DFT results

HSE06@PBE predicts that NaLiAl2Se4 in C2221 has a theoretical lowest direct band-gap energy E_dir of 3.545 eV.
Experimentally, CdTe (F-43m) has a band gap of 1.49 eV (zincblende, 298 K, direct). PBEsol predicts that zinc-blende CdTe in F-43m has a theoretical lowest direct band-gap energy E_dir of 0.474 eV.
PBEsol gives the (112̄0) surface of In₅N₂P₃ in R3m, #160 (7.8 Å film) a theoretical lowest direct band-gap energy E_dir of 0.725 eV.
PBE+D3(BJ) gives the (112̄0) surface of CuPt-ordered AlAs₂Ga in R3m, #160 (6.0 Å film) a theoretical lowest direct band-gap energy E_dir of 0.419 eV.
PBE+D3(BJ) predicts that a nanosheet of MoSe₃TeW in C2/m, #12 (1 layer) has a theoretical lowest direct band-gap energy E_dir of 1.336 eV.
HSE06@PBE gives the (112̄0) surface of C₄Si₃Sn in P3m1, #156 (8.0 Å film) a theoretical lowest direct band-gap energy E_dir of 1.114 eV.
rev-vdW-DF2 gives a nanosheet of bulk Janus 3R-MoSSe (4 layers) (remark: doubtful: the gap is so narrow that the bands may be crossed or inverted) a theoretical lowest direct band-gap energy E_dir of 0.358 eV.
As measured, bulk CdCl2 (R-3m) has a band gap of 6.4 eV (single crystal, near-normal-incidence reflectance). HSE06 gives a nanosheet of cadmium dichloride in R3̄m, #166 (2 layers) a theoretical lowest direct band-gap energy E_dir of 4.970 eV.
Measurements on Pb2Se3Sn (alloy, Fm-3m) find a band gap of 0.1 eV (film, doped, 2 K, infrared Landau-level magneto-spectroscopy). HSE06 gives Pb₂Se₃Sn in P3̄m1, #164 a theoretical lowest direct band-gap energy E_dir of 0.463 eV.
In experiments on SSeW (alloy, P63/mmc), the optical gap is 1.77 eV (1 layer, micro-photoluminescence peak). HSE06@PBE predicts that a nanosheet of SSeW in Cm, #8 (1 layer) has a theoretical lowest direct band-gap energy E_dir of 2.229 eV.
Measurements on bulk MgTiO3 (R-3) find a band gap of 3.7 eV (298 K). PBE gives the (0001) surface of geikielite (magnesium titanium trioxide) (9.2 Å film) a theoretical lowest direct band-gap energy E_dir of 3.716 eV.
Experiment gives bulk Nb2O5 (orthorhombic, Pbam) a band gap of 3.5 eV. HSE06@PBE predicts that a nanosheet of diniobium pentoxide in P2₁/m, #11 (2 layers) has a theoretical lowest direct band-gap energy E_dir of 4.885 eV.